KNbSi2O7 (P4bm): calculated and measured properties

### Volume
| source | value | notes |
|---|---|---|
| r2SCAN meta-GGA | 14.22 Å³/atom | calculated |
| HSE06 hybrid DFT | 14.27 Å³/atom | calculated |
| experiment | 14.13 Å³/atom | diffraction |